Calculated properties

tetragonal Mg5Zr3 in I4/mmm, no. 139 by rev-vdW-DF2 -> electronic DOS in a window of about ±0.2 eV centered on the Fermi energy 1.076 states/eV per atom
cubic TiIr2Al in Fm-3m, no. 225 by HSE06 (remark: without LO-TO splitting) -> maximum zone-center phonon frequency (no LO-TO splitting) 318 cm-1
BiSeBr in P21/m, +3.38% shear strain between [010] and [100] by HSE06+D3 -> calculated band-gap energy 1.93 eV [experiment: unstrained BiSeBr (Pnma): optical gap 1.54 eV (light polarised E perpendicular to c)]
monoclinic Ba2AlIn3Se4Te4 in Pm, no. 6 by r2SCAN -> formation energy per atom -1.14 eV/atom
RuPt2AuAl2 in P-4m2 by HSE06 -> electronic DOS in a window of about ±0.2 eV centered on the Fermi energy 0.370 states/eV per atom, C11 155.0 GPa, C12 176.7 GPa, C13 152.1 GPa, C33 194.9 GPa, C44 60.74 GPa
cubic HfRuCoAl in F-43m, no. 216 by r2SCAN (remark: doubtful: the gap is so narrow that the bands may be crossed or inverted) -> calculated direct gap Eg,dir 0.036 eV
tetragonal PbCl4 in I-42m, no. 121, under 6 GPa by rVV10 -> volume per atom 23.9 Å3/atom [experiment: PbCl4 (C2/c) at ambient pressure: volume 30.40 Å³/atom (150 K, diffraction)]
monoclinic BaSb2O6 in C2/m, no. 12 by LDA -> volume per atom 15.7 Å3/atom [experiment: BaSb2O6 (P-31m): volume 15.59 Å³/atom (294 K, diffraction)]
YVO4 in I41/amd by SG4 -> calculated direct gap Eg,dir 2.911 eV [experiment: optical gap 4.0 eV (approximate absorption edge)]
trigonal Sr3Ga3Ge2SbO14 in P321, no. 150 by rVV10 (remark: doubtful: it includes the strain energy of another functional's geometry) -> formation energy per atom -2.27 eV/atom
Sn2O3 in P21/c, on the lattice of Pb2O3 by r2SCAN -> calculated band-gap energy 1.39 eV
rhombohedral HgMg4SSe4 in R3m, no. 160 by PET-OMAD-S (machine-learned potential) -> bulk modulus 48 GPa
tetragonal TaCoIr2 in I-4m2, no. 119 by MS-B86bl -> calculated band-gap energy 0.00 eV
tetragonal Ni2PdZn3 in P4/mmm, no. 123 by optPBE-vdW -> volume per atom 13.1 Å3/atom
In4P3As in P3m1, +2.4% uniaxial strain along [0001] by PET-MAD-S 1.6 (machine-learned potential) (remark: without LO-TO splitting) -> maximum zone-center phonon frequency (no LO-TO splitting) 322 cm-1
tetragonal Hf2Zr3Cu in P4/mmm, no. 123 by HSE12s+SOC -> electronic DOS in a window of about ±0.2 eV centered on the Fermi energy 0.890 states/eV per atom